DFT results

Task: estimate the r²SCAN result for Ba2 Mg1 Sr1 (Cmmm, orthorhombic).
Answer: calculated band gap Eg 0.00 eV

Q: What does HSE give for Cu1 Rb5 Sb2 (R-3m, rhombohedral)?
A: The calculated band gap Eg is 1.29 eV.

Task: estimate the PBE0+SOC result for Mg2Zn2S3Te (Amm2) (-3.6% uniaxial strain along [010], other dimensions held).
Answer: calculated band gap Eg 2.70 eV

Q: What does SCAN+rVV10 give for ScSbNi2O6 (R3) (remark: not the ground state)?
A: The calculated band gap Eg is 2.46 eV.

Task: estimate the AM05+U+SOC result for BaGd2O3 (P-3m1) (remark: not the ground state).
Answer: calculated band gap Eg 0.00 eV

Task: estimate the LDA+U result for ordered Mg0.6Zn0.4Se (I-4m2, tetragonal) (+1% uniaxial deformation along [110]).
Answer: calculated band gap Eg 2.12 eV

Task: estimate the HSE result for ordered BaAs2.25P0.75 (P1, triclinic).
Answer: calculated band gap Eg 1.67 eV

Q: What does AM05 give for scheelite-type barium molybdate (I41/a, tetragonal)?
A: The calculated band gap Eg is 4.11 eV.
In experiments on it, the optical gap is 4.5 eV (scheelite, powder, ball-milled 5 h at 500 rpm, crystallite size 24 nm, UV-Vis absorption).

Task: estimate the r2SCAN+SOC result for Ga4 Hg1 Sb4 Te1 (R3m, rhombohedral) (+2% [11-20] uniaxial strain, lateral dimensions fixed).
Answer: calculated band gap Eg 0.00 eV

Q: What does GLLB-SC give for HfSnS4 (P3m1) (+3% uniaxial strain along [1-100])?
A: The calculated band gap Eg is 2.20 eV.

Q: What does HSE give for Cd2 Cl7 Na3 (I4/mmm, tetragonal)?
A: The calculated band gap Eg is 3.90 eV.

Task: estimate the r²SCAN result for O8 Rb2 Se2 Sr1 (R-3m, rhombohedral).
Answer: calculated band gap Eg 4.79 eV

Q: What does AM05 give for alpha-iron disilicide?
A: The calculated band gap Eg is 0.00 eV.
When FeSi2 (β, Cmce) is measured, the band gap is 0.85 eV (direct).

Q: What does DFT-LDA give for Mg4 Se2 Sn1 Te3 (R3m, rhombohedral) (+2% equibiaxial strain in (0001), other strain components zero)?
A: The calculated band gap Eg is 0.00 eV.

Task: estimate the MS2 result for B3 Ga2 P5 (Imm2, orthorhombic).
Answer: calculated band gap Eg 0.55 eV

Q: What does MS2 give for 1T-hafnium diselenide (P-3m1, trigonal)?
A: The calculated band gap Eg is 0.64 eV.
Experimentally, it has a band gap of 1.0 eV (295 K, scanning tunnelling spectroscopy).